DFT results

According to MACE-MPA-0 (machine-learned potential), beryllium tantalum vanadium boride (Be₂TaVB₂) (P6̄m2, hexagonal) (remark: without LO-TO splitting) has a top zone-centre optical mode of 860 cm⁻¹.
When unstrained K2NaAlF6 (Fm-3m) is measured, the highest zone-centre phonon is 590 cm⁻¹ (infrared band). According to GGA-PBEsol, K2NaAlF6 (Fm-3m) (-2.25% biaxial strain in the (111) plane, other dimensions held) (remark: without LO-TO splitting) has a top zone-centre optical mode of 600 cm⁻¹.
According to PET-OMat-S (machine-learned potential), InBSb₂ (R3m, rhombohedral) (remark: without LO-TO splitting) has a top zone-centre optical mode of 492 cm⁻¹.
As measured, PbSe (Fm-3m) has a zone-centre TO phonon of 5.4 meV, or 43.6 cm⁻¹ (far-infrared reflection). According to r²SCAN, rock-salt PbSe (Fm3̄m, cubic) (remark: without LO-TO splitting) has a top zone-centre optical mode of 32 cm⁻¹.
At the LDA level, ordered Ba₀.₅Sr₀.₅HfO₃ (R3m, rhombohedral) (remark: without LO-TO splitting) shows a top zone-centre optical mode of 861 cm⁻¹.
At the r2SCAN+D3(BJ) level, GeC (P6₃/mmc, hexagonal) (at a pressure of 0.5 GPa) (remark: without LO-TO splitting) shows a top zone-centre optical mode of 873 cm⁻¹.
According to PET-OMat-S (machine-learned potential), ordered Zn₀.₇₅Hg₀.₂₅Se₀.₂₅Te₀.₇₅ (R3m, rhombohedral) (remark: without LO-TO splitting) has a top zone-centre optical mode of 185 cm⁻¹.
According to PET-OMat-S (machine-learned potential), ordered NiZnSb₀.₅As₀.₅ (P4mm, tetragonal) (-1% [001] uniaxial strain) (remark: without LO-TO splitting) has a top zone-centre optical mode of 226 cm⁻¹.
According to PET-OMat-S (machine-learned potential), IrRu2Ni (P-6m2) (remark: without LO-TO splitting) has a top zone-centre optical mode of 250 cm⁻¹.
According to PET-OMat-S (machine-learned potential), a two-dimensional structure of BiScSe₂Te (remark: without LO-TO splitting) has a top zone-centre optical mode of 241 cm⁻¹.
At the GFN1-xTB (tight binding) level, ordered BeSe₀.₇₅S₀.₂₅ (P4̄3m, cubic) (remark: without LO-TO splitting) shows a top zone-centre optical mode of 637 cm⁻¹.
At the PET-MAD-S 1.6 (machine-learned potential) level, tungsten niobium oxide (WNbO₄) (Cmmm, orthorhombic) (remark: without LO-TO splitting) shows a top zone-centre optical mode of 715 cm⁻¹.
At the Stillinger-Weber (force field) level, a two-dimensional structure of molybdenum sulfide (MoS₂) (remark: without LO-TO splitting) shows a top zone-centre optical mode of 506 cm⁻¹.
According to MACE-MPA-0 (machine-learned potential), a sheet of MoTeSe (remark: without LO-TO splitting) has a top zone-centre optical mode of 300 cm⁻¹.
At the PET-OMat-S (machine-learned potential) level, FeMnNi intermetallic (P3m1, trigonal) (remark: without LO-TO splitting) shows a top zone-centre optical mode of 278 cm⁻¹.
Measurements on Si0.5Ge0.5 (diamond-type random alloy, Fd-3m) find a highest zone-centre phonon of 490 cm⁻¹ (film, 300 K, Raman scattering). According to GFN1-xTB (tight binding), SiGe (Ama2) (+2% uniaxial strain along [010]) (remark: without LO-TO splitting) has a top zone-centre optical mode of 421 cm⁻¹.